Task: estimate the r²SCAN+rVV10 result for LaSc2S4 in Cmcm.
Answer: ΔE_f -2.35 eV atom⁻¹

Q: What does DFT-r2SCAN give for LuHg₂ in P6/mmm?
A: The K_0 is 78 GPa.

Task: estimate the DFT-r2SCAN result for NaY(CN₂)₂ in C2/m.
Answer: modulus of rigidity 19 GPa and Young's modulus of elasticity 52 GPa

Task: estimate the DFT-r2SCAN result for Mn₃Ga₄Si₃N₁₀ in P1.
Answer: largest atom-resolved magnetic moment 3.89 μB, net magnetization 0.00 T and energetic preference for ferromagnetism over the lowest-lying alternative ordering -139 meV per magnetic atom

Task: estimate the GW (G₀W₀@r²SCAN) result for Cs₂Se₃ in Cmc2₁.
Answer: calculated bandgap 2.28 eV

Q: What does an estimate of Eu²⁺'s light (r²SCAN+U ΔSCF and a learned potential's force constants) give for LiLu3O5 in C2 (site: Lu1)?
A: The predicted Stokes shift ΔS for Eu²⁺ is 0.48 eV and the est. emission FWHM (Eu²⁺, 300 K) is 294 meV.

Task: estimate the DFT-PBE result for Cu₂O in Pn3̄m.
Answer: modulus of rigidity 9 GPa and Young's modulus of elasticity 25 GPa
Experimentally, Cu2O (Pn-3m) has a shear modulus of 10.3 GPa (Cu2O type, 293 K, Hill average from single-crystal elastic constants, ultrasonic pulse) and a Young's modulus of 30.12 GPa (cuprite).

Q: What does DFT-r2SCAN give for ScPdSi in P6̄2m?
A: The K_0 is 141 GPa.